DFT results

crystal	space group	system	lab value	method	remark	highest zone-center phonon frequency [cm-1]
ScZrCoZn	P4mm	shear strain of +3% between the [001] and [100] directions	-	PET-OMat-S (machine-learned potential)	without LO-TO splitting	235
RbTlGeCl5Br	Imm2	-	-	PBEsol	without LO-TO splitting	300
ZnCdBr4	P222_1	-	-	r2SCAN	without LO-TO splitting	220
CdHg2Zn2Se5	R3m	-	-	SevenNet-l3i5 (machine-learned potential)	without LO-TO splitting	197
α-titanium	P6_3/mmc	-	-	AM05	without LO-TO splitting	195
CdZn4Al2	C2/m	-	-	PBEsol	without LO-TO splitting	421
Mo2SSe2Te	Pm	-	-	rVV10	without LO-TO splitting	375
Ga3AlN3Sb	Amm2	-	-	PBEsol	without LO-TO splitting	529
LuScTi4Co6	I4/mmm	at 7.5 GPa	-	PBEsol	without LO-TO splitting	314
Ba2HfTiRh2As4	C222	with the lattice vectors of Ba2HfTiRh2P4	-	r2SCAN	without LO-TO splitting	310
Au2SbAsS4	P1	-	-	r2SCAN	without LO-TO splitting	412
SrLuAuSTe2	Cmcm	-	-	PBEsol	without LO-TO splitting	237
Mg8SeTe7	P3m1	-	-	PBEsol	without LO-TO splitting	304
dhcp palladium	-	-	-	LDA+SOC	without LO-TO splitting	240
Y2ScInN4	Cmmm	uniaxially strained by -1% along [010]	-	r2SCAN	without LO-TO splitting	635
Mg5ZnS2Se2Te2	P1	-	-	PBEsol	without LO-TO splitting	335
PbInFeF6	P3m1	-	-	PBE0	without LO-TO splitting	531
HfTi3S3Se5	P3m1	-	-	rVV10	without LO-TO splitting	321
CoPtBr6	R-3	-	-	HSE06	without LO-TO splitting	225
Mg2ScSn	P4/mmm	biaxially strained by +2.4% in the (001) plane	-	WC	without LO-TO splitting	268
HgZn3SeTe3	R3m	on the lattice of HgZn3STe3	-	SevenNet-l3i5 (machine-learned potential)	without LO-TO splitting	199
Cd2HgZn3O6	P3m1	-	-	r2SCAN	without LO-TO splitting	580
ScCo2Al	Fm-3m	-	-	PET-OMat-S (machine-learned potential)	without LO-TO splitting	311
K2NaAgF6	Fm-3m	with the lattice vectors of K2NaCuF6	-	PBEsol	doubtful: the cells may be in different spin or electronic states, so their differences needn't come from the stated change; without LO-TO splitting	550
SrSnP2O8	C2/m	-	-	PBEsol	without LO-TO splitting	1176
Sc2GaP	Cmcm	biaxially strained by -1% in the (001) plane	-	PBEsol	without LO-TO splitting	390
ReIr5	Cmmm	+3% biaxial strain in the (001) plane	-	PET-OMAD-S (machine-learned potential)	without LO-TO splitting	186
barium magnesium tetrafluoride (BaMgF4)	Cmc2_1	-	-	r2SCAN	without LO-TO splitting	514
Mn3Pb	P6_3/mmc	-	-	PBEsol	without LO-TO splitting	254
GaTeCl	P2_1/m	-	-	LDA	without LO-TO splitting	399
beta-gallium sesquioxide	C2/m	under biaxial strain of +2.4% in the (100) plane, other dimensions fixed	unstrained Ga2O3 (monoclinic beta, C2/m): highest zone-centre phonon = 766.9 cm⁻¹ (single crystal, 293 K, polarized micro-Raman)	PBEsol	without LO-TO splitting	689
TiPt2Al	Fm-3m	on the lattice of TiCu2Al	-	PET-OMAD-S (machine-learned potential)	without LO-TO splitting	348